DFT results

Within PET-OMAD-S+D3(BJ) (machine-learned potential), LaCuOSe (space group P4/nmm) (remark: doubtful: it relaxed to a cell whose proportions differ from the given one's by over 8%; without LO-TO splitting) is found to have a highest Γ-point phonon frequency of 383 cm^-1.

Si3Ge5 (space group P-43m) was studied in PET-OMat-S (machine-learned potential) (remark: without LO-TO splitting), where its highest Γ-point phonon frequency equals 391 cm^-1.

Within MACE-MPA-0 (machine-learned potential), TaCo3 (space group Pm-3m) (at the lattice parameters of TaRu3) (remark: without LO-TO splitting) is found to have a highest Γ-point phonon frequency of 125 cm^-1.

Within PET-OMat-S (machine-learned potential), MnFe2Ni2 (space group P4/mmm) (remark: without LO-TO splitting) is found to have a highest Γ-point phonon frequency of 273 cm^-1.

Within SevenNet-l3i5 (machine-learned potential), CoAgBi4 (space group P21/c) (remark: without LO-TO splitting) is found to have a highest Γ-point phonon frequency of 203 cm^-1.

Within SevenNet-l3i5 (machine-learned potential), CsLiTa2O6 (space group R3m) (remark: without LO-TO splitting) is found to have a highest Γ-point phonon frequency of 863 cm^-1.

Mg2Zn2S3Se (space group P3m1) ((0001) plane strained biaxially by -0.8%) was studied in PBEsol (remark: without LO-TO splitting), where its highest Γ-point phonon frequency equals 381 cm^-1.

Janus SnSSe (space group P3m1) (+0.75% biaxial strain in the (0001) plane) was studied in PET-MAD-S 1.6+D3(BJ) (machine-learned potential) (remark: without LO-TO splitting), where its highest Γ-point phonon frequency equals 319 cm^-1.

AgCuN (space group P63/mmc) was studied in PBEsol (remark: without LO-TO splitting), where its highest Γ-point phonon frequency equals 513 cm^-1.

Within PBEsol, WGeSi (space group I4mm) (remark: without LO-TO splitting) is found to have a highest Γ-point phonon frequency of 369 cm^-1.

Within MACE-MPA-0+D3(BJ) (machine-learned potential), GaAl2B2As5 (space group Imm2) (-2% [100] uniaxial strain) (remark: without LO-TO splitting) is found to have a highest Γ-point phonon frequency of 462 cm^-1.

Within r2SCAN, smithsonite (ZnCO3) ((0001) plane strained biaxially by -0.8%) (remark: without LO-TO splitting) is found to have a highest Γ-point phonon frequency of 1424 cm^-1. Experiment gives unstrained ZnCO3 (R-3c) a highest zone-centre phonon of 1408 cm⁻¹ (powder, Raman).

In3Sn (space group I4/mmm) was studied in PBEsol (remark: without LO-TO splitting), where its highest Γ-point phonon frequency equals 112 cm^-1.

Within LDA, SnSi3 (space group P3m1) (remark: without LO-TO splitting) is found to have a highest Γ-point phonon frequency of 461 cm^-1.

CoMgAl4O8 (space group F-43m) was studied in PET-OMat-S (machine-learned potential) (remark: without LO-TO splitting), where its highest Γ-point phonon frequency equals 738 cm^-1.

Na2SnPbI6 (space group P4/mmm) was studied in PBEsol (remark: without LO-TO splitting), where its highest Γ-point phonon frequency equals 125 cm^-1.